Au2ZrAl (space group P4/mmm) by HISS → computed band gap 0.00 eV
AlBP₂ (space group R3m, no. 160), +2% uniaxial strain along [0001], other dimensions held by HSE06 → computed band gap 1.25 eV
magnesium metavanadate (space group C2/m, no. 12), at 16 GPa by HSE06 → computed band gap 3.92 eV
ordered ReS₀.₇₅Se₁.₂₅ (space group P3m1, no. 156) by HISS → computed band gap 0.00 eV
ZrZnCoAl (space group F-43m) by HSE06 → computed band gap 0.30 eV
AcBr2I (space group Cmcm) by PBE0 → computed band gap 4.53 eV
Ti3W5 (space group Cmmm) by BLYP → computed band gap 0.00 eV
P₂Pd₂Zr (space group P-3m1, no. 164) by LAK → computed band gap 0.00 eV
Al₆As₂PSb₃ (space group P3m1, no. 156), +0.75% biaxial strain in the (0001) plane by HSE06 → computed band gap 0.94 eV
Cs₂MgSiTe₄ (space group I-42m, no. 121) by GW (G0W0 from HSE06) → computed band gap 3.12 eV
cubic yttrium oxide fluoride (space group F-43m, no. 216) by OFR2 → computed band gap 5.85 eV [experiment: YOF (R-3m): band gap = 7.2 eV (powder)]
NbNi₂TiZn₂ (space group P-3m1, no. 164), at 20 GPa by GGA-PBEsol → computed band gap 0.00 eV